Computed values

We ran DFT-r2SCAN on Rb₆O₂ClBr (No. 65) and found that its mean atomic volume is 32.0 Å^3/atom. When Sn₂Ge₂SSe₃ (No. 139) (at 2 gigapascals) is calculated with DFT-r2SCAN, the mean atomic volume is 23.4 Å^3/atom. We ran DFT-PBEsol on 27H-SiC (No. 156) (+0.5% biaxial strain parallel to (0001)) and found that its mean atomic volume is 10.4 Å^3/atom. In experiments on unstrained SiC (R3m), the volume is 10.35 Å³/atom (diffraction). We ran DFT-r2SCAN on CsKZn₂As₂ (No. 164) and found that its mean atomic volume is 28.4 Å^3/atom. When La₂SiO₅ (No. 15) is calculated with DFT-r2SCAN, the mean atomic volume is 16.3 Å^3/atom. When C4Cl4S3 (P-1) is calculated with DFT (LDA), the mean atomic volume is 18.5 Å^3/atom. Experimentally, it has a volume of 21.18 Å³/atom (180 K, diffraction). We ran HSE06+D3 on WMoSe4 (Pm) and found that its mean atomic volume is 20.3 Å^3/atom. We ran DFT-PBEsol on Ti3Ru2Mg3 (P-62m) and found that its mean atomic volume is 16.9 Å^3/atom.